[MACE-MPA-0 (machine-learned potential)] γ-TiAl, at 5 GPa: average volume per atom = 15.6 A^3/atom
[PET-OMAD-S (machine-learned potential)] orthorhombic InI [Cmcm], at 3 GPa: compression modulus = 36 GPa
[LDA] w-BN [P6₃mc]: theoretical band gap = 4.91 eV; vs expt.: BN (hexagonal, P63/mmc): band gap 6.4 eV (approximate)
[LDA] cubic Mg₈PbSi₃ [Pm3̄m]: average volume per atom = 22.1 A^3/atom
[PBEsol] zinc-blende InP: lattice constant a = 5.881 angstrom, density ρ = 4.760 g/cm³, mean nearest-neighbour distance = 2.547 angstrom, minimum first-shell distance around In = 2.547 angstrom, largest In–ligand distance in the first coordination shell = 2.547 angstrom; vs expt.: a = 5.868 Å (zincblende, 77 K), density 4.79 g/cm³ (theoretical density)
[r2SCAN] tetragonal SnPbTe₂ [P4/mmm]: ΔE_mix vs. Fm3̄m PbTe and Fm3̄m SnTe = 7.185 meV atom⁻¹
[PBEsol] trigonal Ta₂Ag [P3̄m1]: elastic Debye temperature θ_D = 238.2 K
[PBEsol] rock-salt BaS [Fm3̄m], at 0.5 GPa: average volume per atom = 31.4 A^3/atom; vs expt.: BaS (Fm-3m) at ambient pressure: volume 32.58 Å³/atom (diffraction)
[Stillinger-Weber (force field)] wurtzite GaN [P6₃mc]: average volume per atom = 11.5 A^3/atom; vs expt.: volume 11.52 Å³/atom (diffraction)
[r2SCAN] rhombohedral perovskite LaAlO₃: average volume per atom = 10.9 A^3/atom; vs expt.: volume 11.05 Å³/atom (diffraction)
[r2SCAN+SOC] trigonal ScAlN₂ [P3m1] (remark: doubtful): effective mass of electrons = 0.78 m_e
[SCAN] Li2RhIn [F-43m]: average volume per atom = 15.2 A^3/atom
[PBEsol] tetragonal Al₂BAs₃ [I4̄m2] (remark: doubtful): length of lattice vector c = 16.65 angstrom
[PBEsol] Na3As-type Na₃Sb (remark: without LO-TO splitting): top zone-centre optical mode = 200 cm-1
[PBEsol] tetragonal MoPdSi₂ [P4/mmm]: ΔE_f = -0.36 eV per atom
[PBE+SOC] CsCl-type TiRu: density of states within about 0.2 eV of the Fermi energy = 0.272 states/eV per atom
[PBEsol] trigonal TaNbC [P3m1]: density of states within about 0.2 eV of the Fermi energy = 0.306 states/eV per atom, mean carrier speed at the Fermi energy = 3.486 10⁵ m/s, arithmetic mean of the Voigt and Reuss shear moduli = 125.1 GPa, VRH-averaged elastic modulus E = 322.3 GPa, elastic tensor component C11 = 463.6 GPa, elastic tensor component C12 = 159.1 GPa
[PBEsol] α-CaF₂, at 8 GPa: Hill-averaged Poisson ratio = 0.323, longitudinal sound velocity v_l (polycrystalline) = 7.291 km/s, transverse elastic wave velocity in the polycrystal = 3.730 km/s, elastic Debye temperature θ_D = 539.4 K; vs expt.: CaF2 (Fm-3m) at ambient pressure: Poisson's ratio 0.284 (273.1 K, Hill average of single-crystal constants), longitudinal speed of sound 6.679 km/s (295.5 K, Hill average of single-crystal constants), Debye temperature 474 K (representative value); CaF2 (fluorite, Fm-3m) at ambient pressure: transverse speed of sound 3.62 km/s (isotropic polycrystalline average)
[WC] rhombohedral Ca₂AsCl [R3̄m]: effective mass of electrons = 0.44 m_e
[HSE06@PBE] alpha-MgH₂ [P4₂/mnm]: theoretical band gap = 4.76 eV
[LDA] rhombohedral GeC [R3̄m], +3% uniaxial strain along [1-100], other dimensions held: direction-averaged hole mass m_h (harmonic mean) = 0.302 m_e
[MACE-MPA-0 (machine-learned potential)] HfTaSi [Ima2]: arithmetic mean of the Voigt and Reuss shear moduli = 93.33 GPa, VRH-averaged elastic modulus E = 240.3 GPa, Hill-averaged Poisson ratio = 0.288, longitudinal sound velocity v_l (polycrystalline) = 5.033 km/s, transverse elastic wave velocity in the polycrystal = 2.748 km/s, elastic Debye temperature θ_D = 352.4 K
[r2SCAN] 2H-SiC [P63mc]: theoretical minimum direct energy gap = 4.495 eV; vs expt.: SiC (3C, F-43m): smallest direct gap 5.8 eV (X5v-X1c critical point transition, assigned with band calculation, reflectivity)
[r2SCAN+D4] antifluorite Li2Se [Fm-3m], at 6 GPa: direction-averaged hole mass m_h (harmonic mean) = 0.565 m_e